Comparing methods with experiment: volume

4H-ZnS: calculated: PBEsol 19.24 Å³/atom; PBE 20.19 Å³/atom; LDA 18.71 Å³/atom | measured: 19.81 Å³/atom (4-layer polytype, diffraction)
Th5Sn4 (P63/mcm): calculated: PBE 29.86 Å³/atom; r2SCAN 29.92 Å³/atom; r2SCAN+rVV10 29.52 Å³/atom | measured: 28.83 Å³/atom (diffraction)
ScIr3B (Pm-3m): calculated: r2SCAN 13.96 Å³/atom; PBE 14.21 Å³/atom; PBEsol 13.78 Å³/atom | measured: 12.79 Å³/atom (diffraction)
KScHBP2O9 (P-1): calculated: r2SCAN 11.99 Å³/atom | measured: 11.97 Å³/atom (295 K, diffraction)
Zr5GaSn3 (P63/mcm): calculated: LDA 20.3 Å³/atom; PBEsol 20.72 Å³/atom; r2SCAN 21.44 Å³/atom | measured: 21.21 Å³/atom (diffraction)
C4H10N14O3 (P-1): calculated: r2SCAN+rVV10 8.89 Å³/atom | measured: 9.37 Å³/atom (236 K, diffraction)
hexagonal Li3P: calculated: LDA 13.7 Å³/atom; r2SCAN 14.63 Å³/atom; PBEsol 14.35 Å³/atom | measured: 14.63 Å³/atom (167 K, diffraction)
C12H26S2 (P-1): calculated: r2SCAN+rVV10 7.92 Å³/atom | measured: 8.85 Å³/atom (296 K, diffraction)
SmCuSi (P63/mmc): calculated: r2SCAN 19.56 Å³/atom; PBEsol 19.61 Å³/atom; PET-OMat-S (machine-learned potential) 19.63 Å³/atom | measured: 19.39 Å³/atom (diffraction)
C6H12N2O5 (C2/c): calculated: r2SCAN+rVV10 8.11 Å³/atom | measured: 8.88 Å³/atom (294 K, diffraction)
C3H5CdNO2S (P212121): calculated: r2SCAN+rVV10 9.64 Å³/atom | measured: 9.80 Å³/atom (150 K, diffraction)
beta-HgI2: calculated: HSE06+D3 37.4 Å³/atom; vdW-DF3-opt2 38.6 Å³/atom; PET-OMat-S+D3(BJ) (machine-learned potential) 38.94 Å³/atom | measured: 40.75 Å³/atom (diffraction)